Simulation summary

Within PBE0@PBE, BGaP₂ in R3m is found to have a calculated bandgap of 1.79 eV.
Within r²SCAN, Ge₂N₄Si in P2₁/m is found to have a calculated bandgap of 3.50 eV.
K₂NbO₆Ta in Fm3̄m was studied in HSE06@PBE, where its calculated bandgap equals 3.67 eV. Experimentally, KTa0.5Nb0.5O3 (alloy) has a band gap of 3.6 eV.
Ga₃InO₆ in R3 (+2.4% [0001] uniaxial strain, lateral dimensions fixed) was studied in HSE06@PBE, where its calculated bandgap equals 3.21 eV. Experimentally, (In0.25Ga0.75)2O3 (alloy) has a band gap of 4.55 eV (film).
BiLiO₂ in P4mm (+3% (100) biaxial strain) was studied in vdW-DF2, where its calculated bandgap equals 1.45 eV.
Within PBEsol, Cu6AlGe in Pmm2 is found to have a calculated bandgap of 0.00 eV.
CsKMgSe₂ in P4̄m2 was studied in HSE06@PBE, where its calculated bandgap equals 2.39 eV.
H₆Hf₂Ti₃Zr in Pm (ε_[001] = +2.4%, uniaxial) was studied in SCAN, where its calculated bandgap equals 0.00 eV.
AgLaNb₂O₇ in I4̄m2 (at a pressure of 7.5 GPa) was studied in PBEsol, where its calculated bandgap equals 0.39 eV.
CRe₂SiY in Cmcm (at a pressure of 2 GPa) was studied in optB86b-vdW, where its calculated bandgap equals 0.00 eV.
SSeZn₂ in P4̄m2 (ε_[001] = +2.4%, uniaxial) was studied in GLLB-SC, where its calculated bandgap equals 2.53 eV.
GaPb₃ in Fm3̄m was studied in LDA, where its calculated bandgap equals 0.00 eV.
Within rSCAN, C₄GeSi₃ in P3m1 (at a pressure of 20 GPa) is found to have a calculated bandgap of 1.42 eV.
Within GW (G₀W₀@PBE), KNaH2O2 in Pm (on the lattice of RbNaH2O2) is found to have a calculated bandgap of 5.39 eV.
Within PBE0, AsGa₂P in P3m1 is found to have a calculated bandgap of 2.19 eV. Experiment gives AsGa2P (alloy, F-43m) a band gap of 2.0 eV (300 K).
BC₂Cu₂ in I4/mmm was studied in PBE, where its calculated bandgap equals 0.00 eV.